Computed values

Cd6Hg2PS7 (space group Cmm2), middle pair by r²SCAN+D3(BJ)-ATM (remark: doubtful: it includes the strain energy of another functional's geometry) -> pair interaction energy E_int (negative values indicate attraction) 0.009 eV
cubic monocalcium silicate perovskite by PBEsol+U+SOC -> computed max. energy gap near EF 3.907 eV, computed HOMO-LUMO gap 3.907 eV
GaNi2O4 (space group #141) by rMS-RPBEl -> electronic DOS in a window of about ±0.4 eV centered on the Fermi energy 0.402 states/eV per atom, DOS spin polarization near EF 99.18 %, maximum spin magnetic moment on a single atom 1.305 μB
Al3CuNi (space group #160), (11-20) face, 6.9 Å thick layer by mBEEF -> computed energy gap 0.00 eV
Ta3Ni2 (space group I4/mmm) by EAM (force field) -> volume per atom 15.1 Å3/atom
CuNbTi (space group #129) by BEEF-vdW -> electronic DOS in a window of about ±0.4 eV centered on the Fermi energy 0.911 states/eV per atom
PbCuHo (space group #186) by PBEsol -> a 4.550 Å, unit-cell edge length c 7.368 Å, ρ_calc 10.95 g/cm^3, mean nearest-neighbour (NN) spacing 2.788 Å, minimum interatomic distance 2.706 Å
CuY3 (space group #123), (110) face, 7.3 Å thick layer by HSE06 -> WF 2.87 eV
GaSH (space group #1), P replacing S (site 1 of 2), 1 out of 8 by r²SCAN+D3(BJ) -> net spin magnetisation per cell 1 μB, maximum spin magnetic moment on a single atom 0.293 μB
PtSSe (space group P3m1), neutral S-on-Se antisite (site 2 of 4), 36-atom cell by LDA -> electronic DOS in a window of about ±0.4 eV centered on the Fermi energy 0.168 states/eV per atom
distrontium stannate (space group #138) by HSE06 -> computed max. energy gap near EF 4.609 eV, computed HOMO-LUMO gap 4.609 eV; vs experiment: Sr2SnO4 (Cmce): optical gap 4.6 eV (roughly, at an unstated temperature, by optical absorption)
MnTe2S6 (space group #12), 2D sheet, number of layers: 2 by LDA -> IP 5.80 eV
SnMg4Sr2Ge3 (space group #21), Ba replacing Sr, 1 out of 6 by r²SCAN (remark: doubtful) -> electronic DOS in a window of about ±0.4 eV centered on the Fermi energy 0.184 states/eV per atom
MnScSi (space group #129), (100) face, 9.4 Å thick layer by PBEsol+DMFT -> maximum long-time d-shell magnetic moment in the paramagnetic phase 2.830 μB, largest unscreened (instantaneous) d-shell local moment 3.136 μB
MoCoP2 (space group #194), neutral Co-site vacancy, 32 atoms per supercell by r²SCAN -> average outward displacement of the defect's nearest neighbors 0.002 Å, largest host-atom relaxation distance 0.054 Å
AgLaCaTe3 (space group #11), (010) face, 4.3 Å thick layer by HSE06 (remark: doubtful: it includes the strain energy of another functional's geometry) -> surface energy per unit area 0.45 J/m²
Pb7S5Se2 (space group I4/mmm), neutral S vacancy (site 1 of 3), 28-atom cell by PBEsol -> average outward displacement of the defect's nearest neighbors -0.106 Å, largest host-atom relaxation distance 0.598 Å
CdKRbSi (space group #38) by r²SCAN -> bulk modulus K 17 GPa
Hg2MgS3 (space group #36), (100) face, 12.3 Å thick layer by HSE06 -> IP 6.61 eV
Sb2SeTe2 (space group #10), 2D sheet, number of layers: 3 by rVV10 -> IP 5.11 eV
CuIr4La2Si3 (space group #115), neutral O interstitial, 30 atoms per supercell by r²SCAN -> electronic DOS in a window of about ±0.4 eV centered on the Fermi energy 0.431 states/eV per atom
Zn4Au3Mg (space group #12), (010) face, 7.3 Å thick layer by r²SCAN -> mean nearest-neighbour (NN) spacing 2.611 Å, slab thickness between the outermost nuclei 6.222 Å, minimum interatomic distance 2.566 Å
CuCa3N2O (space group #123), (110) face, 12.3 Å thick layer by HISS (remark: doubtful: it includes the strain energy of another functional's geometry) -> surface energy per unit area 0.62 J/m²
In2BiLaO6 (space group #31) by HSE06 -> volume per atom 13.9 Å3/atom